DFT results

compound  space group  system  theory  remark  result  observed
B2 HfRu  -  -  MS2  -  a 3.209 Å  a = 3.225 Å (diffraction)
CaF2  Fm-3m  -  OFR2  -  calculated minimum direct band gap 7.55 eV  smallest direct gap = 12.1 eV (far-UV reflectance)
hcp Zn  -  -  r2SCAN+rVV10  -  longitudinal sound velocity 4.42 km s⁻¹; transverse sound velocity 2.48 km s⁻¹; Debye temperature T_D 333 K  longitudinal speed of sound = 4.17 km/s (polycrystal, 293 K), transverse speed of sound = 2.44 km/s (298 K), Debye temperature = 235 K (calorimetric, heat capacity Debye fit)
fcc PdH  -  -  optB88-vdW  -  a 4.137 Å  a = 4.085 Å (fcc)
MnV₂O₄  Fd-3m, No. 227  -  r2SCAN0  -  net magnetic moment μ 0.43 μB/atom  saturation moment per atom = 0.3 μB (spinel)
SrGe₂  P-3m1, No. 164  -  r2SCAN+rVV10  -  cohesive energy per atom 3.95 eV atom⁻¹  -
EuIrGe₃  I4mm, No. 107  -  r2SCANh  -  bulk modulus K 103 GPa  bulk modulus = 100 GPa (powder, 295 K, synchrotron XRD to 38 GPa in neon)
Th3N4  R-3m  -  PET-OMat (a learned potential that was trained on PBE), at its own relaxed structure and not DFT's  -  E_form -1.60 eV atom⁻¹  formation enthalpy = -310 kcal/mol (298 K)
Ba2BiInS5  Cmc21  on the r2SCAN+rVV10 structure  G0W0@r2SCAN, plus r2SCAN's shift by spin-orbit coupling  -  calculated minimum direct band gap 2.89 eV  -
MoBr₃  Pmmn, No. 59  -  r2SCAN+D3  -  a 6.139 Å; unit-cell parameter b 11.447 Å; lattice parameter c 6.610 Å  a = 6.06, b = 11.423, c = 6.595 Å (diffraction, on the paper's own axes)
BaSm₂Ti₄O₁₂  Pm, No. 6  -  B3LYP  -  cell volume per atom 12.6 Å³ per atom  -
tetragonal KO2  I4/mmm  -  HSEsol  -  calculated minimum direct band gap 2.50 eV  -
CoSb₂O₆  P4₂/mnm, No. 136  -  BLYP  in its own antiferromagnetic order  net magnetic moment μ 0.00 μB/atom  -
Lu5In3  P63/mcm  -  r2SCAN+D4  -  E_form -0.45 eV atom⁻¹  -
mullite-type Bi₂Ga₄O₉  -  -  PBE+D3  -  cell volume per atom 13.3 Å³ per atom  volume = 12.96 Å³/atom (diffraction)
KTaO3  Pm-3m  -  HSE06  -  cell volume per atom 12.6 Å³ per atom  volume = 12.69 Å³/atom (298 K, diffraction)